Compound, Symmetry, Case, Theory, Result, lab value
Au5Ag6In3, P3m1, -2.25% biaxial strain in the (0001) plane, PBEsol, volume 18 Å³ per atom, -
NbO4Sb, Pnna, -, PBE0@PBE, theoretical band gap 4.6 eV, "NbO4Sb (Pna21): band gap = 3.1 eV (powder, diffuse reflectance)"